As measured, unstrained SiO2 (P42/mnm) has an optical gap of 8.75 eV (single crystal, 290 K, optical absorption threshold). With GGA-PBEsol, we obtain for monoclinic SiO$_2$ [#15] (-2.25% biaxial strain in the (001) plane, other dimensions held) a calculated E$_g$ (direct) of 6.200 eV. Calculations on monoclinic SnPbSi$_4$Ge$_6$ [#6] (-1.5% biaxial strain in the (010) plane) with r²SCAN yield an elastic strain energy of 5.974 meV atom⁻¹ and a mean in-plane stress (negative in compression) of -2.561 GPa. With r²SCAN, we obtain for TaWSi2 [R-3m] a calculated VBM–CBM gap of 0.00 eV. With PET-MAD-S 1.6 (machine-learned potential), we obtain for ZrTi3Si4 [P21/m] (+0.75% uniaxial strain along [010]) an atomic volume of 15.6 Å^3/atom. Calculations on a sheet of IrMoS$_4$ with GGA-PBE yield a DOS within ~0.2 eV of E$_F$ of 0.321 states/eV per atom, a degree of spin polarisation around E$_F$ of 51.79 % and a largest atomic spin magnetic moment of 0.613 μ_B. Experiment gives unstrained CdCl2 (R-3m) a density of 4.08 g/cm³. Experiment gives unstrained CdCl2 (hexagonal, R-3m) a = 3.854, c = 17.46 Å. Calculations on rhombohedral CdCl$_2$ [#166] (+1% biaxial strain in the (0001) plane) with PBE+D3(BJ) yield a lattice constant a of 3.903 Å, a c of 17.39 Å, a ρ$_{calc}$ of 3.981 g/cm3, an average nearest-neighbour interatomic distance of 2.665 Å, a minimum first-shell coordination distance d$_{min}$ of Cd of 2.665 Å and a longest Cd bond length in the first coordination shell of 2.665 Å. Experimentally, unstrained Mn2Sn (P63/mmc) has a volume of 15.23 Å³/atom (diffraction). With PET-OMat-S (machine-learned potential), we obtain for Ni2In-type Mn2Sn [P63/mmc] (+0.5% uniaxial strain along [1-100]) an atomic volume of 16.1 Å^3/atom. With GGA-PBE, we obtain for monoclinic YAlB$_2$N$_4$ [#6] (remark: doubtful) a harmonic average of the effective mass of holes over crystal directions of 1.399 m₀.